Computed values

ZrRu6P4 (P-6m2)
functional: HSE06 hybrid DFT
density of states within about 0.4 eV of the Fermi energy: 0.268 states/eV per atom

Ti2PSb (P63/mmc), Cd substituting for Sb, 12.5% Cd
functional: r2SCAN meta-GGA
density of states within about 0.4 eV of the Fermi energy: 0.538 states/eV per atom

La3MnRu5Sb6 (Cmm2), near configuration
functional: r2SCAN meta-GGA
density of states within about 0.4 eV of the Fermi energy: 0.593 states/eV per atom
spin polarization near the Fermi level: -13.03 %
cell spin magnetic moment: 7.27 μB
maximum atom-resolved spin moment: 3.770 μB

GeAsSe (C2/m), nanosheet, layer number N = 1
functional: HSE06+D3
ionization potential: 5.2 eV

Si3CSn2 (Cm), (010) surface, 5.8 Å slab
functional: PET-OMAD-S (machine-learned potential)
surface energy γ: 1.0 J/m2

Zr2TiSnO8 (C222)
functional: mBJ
computed energy band gap: 4.1 eV

Mg5LaAg4 (P4/mmm), neutral vacancy on the silver sublattice (site 1 of 2), 40 atoms per supercell, pure elements as reference
functional: rev-vdW-DF2
remark: doubtful: it includes the strain energy of another functional's geometry
E_form: 0.8 eV

B4PAs2Sb (R3m)
functional: DFT-LDA
average electron effective mass: 0.30 m0

Ni4Zn3Ge (I4/mmm), (100) surface, 3.8 Å slab
functional: DFT (PBEsol)
surface energy γ: 1.6 J/m2

La3Ru2Cu4 (C2/m), (010) surface, 8.4 Å slab
functional: PET-MAD-S 1.6 (machine-learned potential)
surface energy γ: 1.1 J/m2

FeCo6Ni2 (Immm)
functional: SevenNet-l3i5 (machine-learned potential)
average volume per atom: 11 Å³ per atom

Pb2Sn2S3Se (P4mm), neutral antisite sulfur on the selenium sublattice, 32 atoms per supercell, pure elements as reference
functional: HSE06 hybrid DFT
remark: doubtful: it includes the strain energy of another functional's geometry
E_form: -0.1 eV

hafnium germanate (I4_1/a), substitutional bromine on the oxygen site, on 1 of 16 sublattice sites
functional: HSE06 hybrid DFT
energy of substitution: 7.4 eV

SrIn5 (Cmmm), (100) surface, 9.4 Å slab
functional: DFT (PBEsol)
electron work function: 3.7 eV

CaRuO3 (Pnma)
functional: DFT (PBEsol)
unit-cell parameter a: 5.534 Å
lattice parameter b: 7.605 Å
c-axis length: 5.269 Å
density ρ: 5.666 g/cc
mean NN distance: 2.037 Å
mean bond length at the Ca site for 8-fold coordination: 2.446 Å
measured: a = 5.528, b = 7.663, c = 5.359 Å (powder, X-ray diffraction, on the paper's own axes)

NbTeS (P2/m)
functional: r2SCAN+D3(BJ)
density ρ: 6.054 g/cc
mean NN distance: 2.579 Å
mean bond length at the Te site for 3-fold coordination: 2.800 Å
mean bond length at the S site for 3-fold coordination: 2.469 Å

Pd4Ni4Ge5Si3 (Pm), substitutional copper on the nickel site (next to 5 Ge, 3 Ni, 1 Pd and 1 Si), on 1 of 8 sublattice sites
functional: r2SCAN meta-GGA
density of states within about 0.4 eV of the Fermi energy: 0.302 states/eV per atom

Ba2RuAlO6 (R-3m), neutral vacancy on the barium sublattice (site 1 of 2), 40-atom simulation cell
functional: r2SCAN meta-GGA
remark: not the ground state
average outward displacement of the defect's nearest neighbors: 0.034 Å
largest displacement of a host atom: 0.301 Å

Sc3Ir2Sn (P4/mmm), neutral interstitial oxygen, 24-atom simulation cell
functional: r2SCAN meta-GGA
density of states within about 0.4 eV of the Fermi energy: 0.372 states/eV per atom

MgInAlSe4 (I-4)
functional: r2SCAN meta-GGA
unit-cell parameter a: 5.930 Å
c-axis length: 10.94 Å

MgPt2Al (P4/mmm), (110) surface, 6.1 Å slab
functional: HSE06 hybrid DFT
computed energy band gap: 0.0 eV

Zn2InAl2 (I4/mmm), (100) surface, 4.0 Å slab
functional: DFT (PBEsol)
remark: doubtful
density of states within about 0.2 eV of the Fermi energy: 0.670 states/eV per atom

Zr2Ta3C5 (R-3m)
functional: optB88-vdW
density of states within about 0.4 eV of the Fermi energy: 0.283 states/eV per atom

cementite (iron carbide)
functional: DFT (PBEsol)
formation energy from the elements: 0.0 eV/atom
measured: formation enthalpy = 25.1 kJ/mol (298 K)

MgPb7Se8 (P-1), neutral interstitial copper, 32 atoms per supercell, pure elements as reference
functional: HSE06 hybrid DFT
remark: doubtful: it includes the strain energy of another functional's geometry
E_form: 1.3 eV

BeCdZn2S4 (Cm), neutral S vacancy (site 5 of 8), 32-atom cell
functional: HSE06 hybrid DFT
computed maximum bandgap in the neighbourhood of the Fermi energy: 2.499 eV
computed occupied-unoccupied gap: 2.499 eV

Mo7CrN8 (P3m1), substitutional fluorine on the nitrogen site (site 4 of 4), 12.5% F-doped
functional: r2SCAN meta-GGA
unit-cell parameter a: 5.694 Å
c-axis length: 5.740 Å
average distance from the dopant site to its 6 nearest neighbors: 2.330 Å
volumetric strain based on volume per atom: 2.489 %

IrIn3 (Pnma), (100) surface, 11.2 Å slab
functional: SG4
electron work function: 4.2 eV

Ca4La2As3O2 (I4/mmm), neutral oxygen interstitial, 44-atom simulation cell
functional: DFT (PBEsol)
remark: doubtful
density of states within about 0.4 eV of the Fermi energy: 0.156 states/eV per atom

TiSe (P-6m2), (11-20) surface, 10.1 Å film
functional: r2SCAN+SOC
density of states within about 0.2 eV of the Fermi energy: 0.515 states/eV per atom

orthorhombic copper germanate, substitutional cobalt on the copper site, on 1 of 6 sublattice sites
functional: r2SCAN+rVV10
remark: not the ground state
unit-cell parameter a: 8.163 Å
lattice parameter b: 2.948 Å
c-axis length: 4.830 Å
average distance from the dopant site to its 4 nearest neighbors: 1.978 Å
volumetric strain based on volume per atom: -0.258 %

ilmenite-type calcium stannate, substitutional palladium on the calcium site, on 1 of 6 sublattice sites
functional: r2SCAN+D3(BJ)
remark: doubtful: it includes the strain energy of another functional's geometry
energy of substitution: 7.0 eV